DFT results

| Crystal | Space group | Case | experiment | Method | E<sub>vac</sub> − E<sub>F</sub> [eV] |
|---|---|---|---|---|---|
| (11-20) trigonal Nb<sub>2</sub>CoCuSn<sub>2</sub> surface | P3m1, no. 156 | 8.7 Å thick film | - | DFT (PBEsol) | 4.5 |
| (11-20) rhombohedral Si<sub>3</sub>C surface | R3m, no. 160 | 9.9 Å thick film | - | DFT (PBEsol) | 4.7 |
| (110) rock salt InP surface | Fm-3m, no. 225 | 3.9 Å thick film | InP (F-43m): work function = 4.65 eV ((110) face) | revPBE | 4.5 |
| (100) monoclinic AuCuAl<sub>2</sub> surface | P2<sub>1</sub>/m, no. 11 | 18.6 Å thick film | - | DFT (PBEsol) | 4.5 |